Computed values

When cubic LaAlO3 (Pm-3m) (+1.5% uniaxial strain along [110]) is calculated with GW (G0W0 from PBE), the calculated band gap is 4.5 eV. Experiment gives unstrained LaAlO3 (perovskite, R-3c) a band gap of 5.6 eV.
When Zn4InScO7 (P63/mmc, #194) (+2% (0001) biaxial strain) is calculated with DFT-r2SCAN, the lattice constant a is 3.416 Å, the lattice constant c is 32.68 Å, the density is 5.362 g/cm³, the mean distance to the nearest neighbour is 1.994 Å, the shortest distance from Zn to its first shell of neighbours is 1.955 Å and the longest distance from Zn to its first shell of neighbours is 2.053 Å.
We ran DFT-PBEsol on HfLiGe (I4/mmm, #139) and found that its formation energy is -0.6 eV/atom.
We ran DFT-PBEsol on Zn7S4Se3 (R3m, #160) (29% unlike-species pairs, R3m ordering) (remark: doubtful) and found that its lattice constant c is 66.39 Å.
When GeGa4Te7 (P-3m1, #164) is calculated with WC, the density of states within about 0.4 eV of the Fermi level is 0.453 states/eV per atom.
We ran DFT-HSE06 on TaMo3S5Se3 (P3m1, #156) (+2% (0001) biaxial strain) and found that its net magnetic moment is 0.0 μB/atom.
When SnSi2 (I-4m2, #119) (-1.6% (110) biaxial strain) is calculated with DFT-PBEsol, the lowest optical phonon at the zone centre (negative if imaginary) is 59.33 cm⁻¹.
When Sc2TaNbO8 (P2) is calculated with LAK, the mean electron effective mass is 2.19 m_e.
We ran TPSS on 4H-carborundum (P63mc, #186) (+1.6% (11-20) biaxial strain) and found that its calculated band gap is 2.2 eV. As measured, unstrained SiC (4H, P63mc) has a band gap of 3.25 eV (indirect).
We ran DFT-PBE on Ca6SnO8 (Fm-3m, #225) (remark: doubtful: it includes the strain energy of another functional's geometry) and found that its formation energy is -2.7 eV/atom.
When AgFeC2O6 (R-3, #148) is calculated with DFT-PBE (remark: not the ground state), the formation energy is -1.1 eV/atom.
We ran DFT-PBEsol on rock-salt magnesium sulphide (Fm-3m, #225) and found that its hole mass (harmonic mean over directions) is 0.483 m_e.
When MnFePtNi (Pmmm, #47) is calculated with WC, the density of states within about 0.2 eV of the Fermi level is 1.136 states/eV per atom, the spin polarisation near the Fermi level is -33.83 % and the largest spin moment on one atom is 3.272 μB.
When MnP-type FeAs (Pnma) is calculated with rev-vdW-DF2, the formation energy is -0.3 eV/atom. Experimentally, it has a formation enthalpy of -43.51 kJ/mol (westerveldite, 298.15 K).
When SiGe (Imm2, #44) is calculated with DFT-r2SCAN, the volume is 23 Å³/atom.
We ran SevenNet-l3i5 (machine-learned potential) on Na2TaNbO6 (P4/mmm, #123) and found that its formation energy is -2.5 eV/atom.
When HfTlAlP2 (P-4m2, #115) (same cell size and shape as HfTlAlAs2) is calculated with DFT-PBEsol, the calculated band gap is 0.0 eV.
We ran PET-OMat-S (machine-learned potential) on Sn2GeSiN4 (Cm, #8) and found that its formation energy is -0.2 eV/atom.
We ran PET-OMat-S (machine-learned potential) on In2GaAl3P6 (P3m1) (on the lattice of In2GaAl3As6) and found that its shear modulus (Hill average) is 36.60 GPa, its Young's modulus (Hill average) is 83.67 GPa, its elastic constant C11 is 89.95 GPa, its elastic constant C12 is 16.83 GPa, its elastic constant C13 is 8.94 GPa and its elastic constant C33 is 102.3 GPa.
We ran DFT (LDA) on ZrS2 (zirconium(IV) sulfide) (P42/nmc, #137) and found that its volume is 20 Å³/atom.
When HfZrO4 (hafnium zirconate) (Pban, #50) is calculated with DFT-PBE, the volume is 11 Å³/atom.
When NiPd3Ge4 (Pm, #6) (-1.2% (001) biaxial strain) is calculated with DFT-PBE, the density of states within about 0.2 eV of the Fermi level is 0.297 states/eV per atom, the energy relative to the unstrained cell is 2.492 meV/atom and the mean in-plane stress, positive in tension is -1.998 GPa.
When Ga2O2Se (I4/mmm, #139) is calculated with AM05 (remark: doubtful: the cell is unstable against strain in DFT), the elastic constant C11 is 175.9 GPa, the elastic constant C12 is 154.6 GPa, the elastic constant C13 is 39.40 GPa, the elastic constant C33 is 129.0 GPa and the elastic constant C44 is -57.87 GPa.
When GaAlBN3 (P3m1) is calculated with DFT-r2SCAN, the elastic constant C13 is 105.4 GPa, the elastic constant C33 is 594.6 GPa and the elastic constant C44 is 110.0 GPa.
When TiO2 (titania) (P3221, #154) (+2.4% (11-20) biaxial strain) is calculated with GW (G0W0 from PBE), the calculated smallest direct gap is 5.534 eV. Experiment gives unstrained TiO2 (anatase, I41/amd) a smallest direct gap of 3.5 eV.
We ran HSE06@PBE on InGaN2 (P3m1, #156) (uniaxially strained by -4.5% along [1-100], zero transverse strain) and found that its calculated smallest direct gap is 1.153 eV. In the lab, In0.5Ga0.5N (alloy, wurtzite, P63mc) shows a band gap of 1.75 eV (film, 295 K, optical absorption).
We ran DFT-PBE on Ni2AlAs (Pmn21, #31) and found that its lattice constant a is 3.511 Å, its lattice constant b is 5.393 Å, its lattice constant c is 5.730 Å, its density is 6.712 g/cm³, its mean distance to the nearest neighbour is 2.370 Å and its shortest distance from Al to its first shell of neighbours is 2.393 Å.
When SrPbRu2O6 (I-42m, #121) (-1% (110) biaxial strain) is calculated with DFT-PBEsol, the strain normal to the (110) plane is 0.963 %.
When InGaAsSb (Pm) is calculated with SevenNet-0 (machine-learned potential), the volume is 30 Å³/atom.
When NiIrCo (P3m1, #156) is calculated with SevenNet-0 (machine-learned potential), the formation energy is 0.1 eV/atom.
We ran DFT-PBE on NaTl (sodium thallide) (P4/mmm, #123) (ordered Pm-3m structure) and found that its density is 6.632 g/cm³ and its mean distance to the nearest neighbour is 3.332 Å.
When nevskite (bismuth monoselenide) (P-3m1, #164) is calculated with PBE+D3(BJ), the lattice constant a is 4.217 Å, the lattice constant c is 22.61 Å, the density is 8.238 g/cm³, the mean distance to the nearest neighbour is 2.933 Å and the shortest distance from Bi to another atom is 2.869 Å. Measurements on it find a = 5.99 Å (298 K) and a density of 8.4 g/cm³ (hexagonal).